HISS gives TaW3Rh2 (Cmmm) a calculated band-gap energy of 0.00 eV. DFT (PBEsol) gives Mg₂HgZn₃Te₆ (P3m1) a bulk modulus K of 43 GPa. r²SCAN+D3(BJ) gives Cu₂Al₂SeS₃ (C2) (+2% uniaxial strain along [010]) a calculated direct gap E_g,dir of 2.012 eV. Stillinger-Weber (force field) gives zincblende zinc sulfide (+1% biaxial strain in the (111) plane, other dimensions held) a strain energy E_s of 1.987 meV/atom and a ⟨σ_∥⟩ (tension positive) of 1.547 GPa. r²SCAN+D3(BJ)-ATM gives Ca₄Mg₂Te₅S (C2/m) (remark: doubtful: it includes the strain energy of another functional's geometry) an alloy formation enthalpy from the Immm parent compounds Ca₂MgS₃ and Ca₂MgTe₃ of 32.09 meV/atom. optB88-vdW predicts that NbPtAl2 (P4/mmm) (+1.5% uniaxial strain along [001]) (remark: without LO-TO splitting) has a maximum zone-center phonon frequency (no LO-TO splitting) of 322 cm⁻¹. DFT-LDA predicts that 1T-chromium ditelluride (remark: without LO-TO splitting) has a maximum zone-center phonon frequency (no LO-TO splitting) of 240 cm⁻¹. r²SCAN+SOC gives L12 CrPt₃ (+1.5% biaxial strain in the (001) plane) a magnetic moment per atom of 0.76 μB/atom. Measurements on unstrained Cr0.25Pt0.75 (Pm-3m) find a saturation moment per atom of 0.63 μB (spontaneous magnetization). DFT (PBEsol) gives Mg₂Ni₄AsP₃ (Amm2) (+1.8% shear strain between [100] and [001]) a mean density of states in a window of roughly ±0.2 eV centred on E_F of 0.427 states/eV per atom, a strain energy E_s of 0.423 meV/atom and a stress in shear of 0.560 GPa. r²SCAN+rVV10 predicts that 2H-WTe2 (P63/mmc) has a length of lattice vector a of 3.545 angstrom, a lattice constant c of 14.24 angstrom, a density of 9.405 g/cc, a mean nearest-neighbour (NN) spacing of 2.726 angstrom, a smallest first-neighbour distance of tellurium of 2.726 angstrom and a d_max from Te to its first coordination shell of 2.726 angstrom. In experiments on WTe2 (Pmn21), the density is 9.43 g/cm³. HISS predicts that BaAu₂P₄ (Fddd) (remark: without LO-TO splitting) has a maximum zone-center phonon frequency (no LO-TO splitting) of 494 cm⁻¹. DFT-LDA predicts that Al2PSb (P3m1) (+2% biaxial strain in the (0001) plane) (remark: doubtful: the gap is so narrow that the bands may be crossed or inverted) has a calculated band-gap energy of 0.08 eV. DFT (PBEsol) predicts that lithium zinc phosphate (I4̄) has a bulk modulus K of 66 GPa. HISS predicts that ZnAsP (Cm) has a calculated band-gap energy of 0.00 eV. PET-OMAD-S (machine-learned potential) gives zincblende boron phosphide a formation enthalpy of -0.44 eV per atom. Measurements on BP (F-43m) find a formation enthalpy of -115 kJ/mol, or -0.598 eV per atom (give or take 0.024, from β-rhombohedral boron and white phosphorus, at 298 K, by fluorine combustion calorimetry). r²SCAN+D3(BJ)-ATM gives Zn2CdTe3 (Cmc21) a CBM effective mass of 0.11 mₑ. DFT (PBEsol) predicts that La3Zn3Si2Ge (R32) has a mean density of states in a window of roughly ±0.4 eV centred on E_F of 0.664 states/eV per atom, a Voigt–Reuss–Hill shear modulus of 60.58 GPa, an E_VRH of 145.2 GPa, a highest zone-center phonon frequency of the computed cell of 332.1 cm⁻¹, an alloy formation enthalpy from the P6̄m2 parent compounds LaZnSi and LaZnGe of -0.567 meV/atom and a Poisson's ratio (Voigt–Reuss–Hill average) of 0.199. rVV10 gives Zr₂SSeTe₂ (P3m1) (-1% biaxial strain in the (0001) plane) a mean density of states in a window of roughly ±0.2 eV centred on E_F of 0.247 states/eV per atom, a strain energy E_s of 1.822 meV/atom and a ⟨σ_∥⟩ (tension positive) of -0.974 GPa. PET-OMAD-S (machine-learned potential) predicts that InAl4P5 (I-4) has a formation enthalpy of -0.49 eV per atom. HSE12 gives ZnMn₄S₂Te₃ (R3m) (on the lattice of ZnCd4S2Te3) a calculated band-gap energy of 1.27 eV. r2SCAN meta-GGA predicts that Cd2Hg2STe3 (Pmm2) has a formation enthalpy of -0.39 eV per atom. r2SCAN meta-GGA gives ZrNi₄Sn (F4̄3m) a mean density of states in a window of roughly ±0.2 eV centred on E_F of 0.888 states/eV per atom. MACE-MPA-0 (machine-learned potential) predicts that Sc3AlO (P63/mmc) has a softest optical mode frequency at q = 0 (negative if unstable) of 95.40 cm⁻¹. r2SCAN meta-GGA gives TiSiC₂ (P4̄m2) (at 5 GPa) (remark: without LO-TO splitting) a maximum zone-center phonon frequency (no LO-TO splitting) of 796 cm⁻¹. DFT (PBEsol) predicts that Ti3O (R-3c) (on the lattice of Zr3O) has a mean density of states in a window of roughly ±0.2 eV centred on E_F of 0.805 states/eV per atom. PBEsol+DMFT predicts that Ti3Mo3Ge2Si (P-62m) (-2% uniaxial strain along [0001]) has a largest long-lived d-shell local moment in the paramagnetic state of 0.146 μB, a largest equal-time local magnetic moment of any d shell of 1.750 μB and a m*/m_band of 1.141. r2SCAN meta-GGA predicts that Cd₃S₂Se (C2/c) has a calculated band-gap energy of 0.33 eV. HSE06 hybrid DFT predicts that Mg₂GeSiP₄ (I4̄) (on the lattice of Mg2SnSiP4) has a mean nearest-neighbour (NN) spacing of 2.378 angstrom and an average Ge-site bond length (4 nearest neighbors) of 2.378 angstrom. MACE-MPA-0 (machine-learned potential) predicts that ZnWF₆ (R3̄) has a softest optical mode frequency at q = 0 (negative if unstable) of 82.80 cm⁻¹. SevenNet-l3i5 (machine-learned potential) gives LiZnP (F-43m) (-1% biaxial strain in the (111) plane) a mean atomic volume of 15.7 Å³/atom. When unstrained LiZnP (F-43m) is measured, the volume is 16.08 Å³/atom (diffraction). HSE06 hybrid DFT predicts that ordered Rb₀.₅Li₂.₅Bi (P3m1) has a mean atomic volume of 27.3 Å³/atom. r2SCAN meta-GGA predicts that cuprous chromite (Cmcm) (-3% uniaxial strain along [100]) has a highest zone-center phonon frequency of the computed cell of 744.9 cm⁻¹, a maximum local spin moment of 2.534 μB, a strain energy E_s of 7.037 meV/atom and an axial stress under uniaxial loading (tensile positive) of -7.008 GPa. Experiment gives unstrained CuCrO2 (R-3m) an ordered moment of 2.8 μB (single crystal, for Cr, 5 K, neutron diffraction).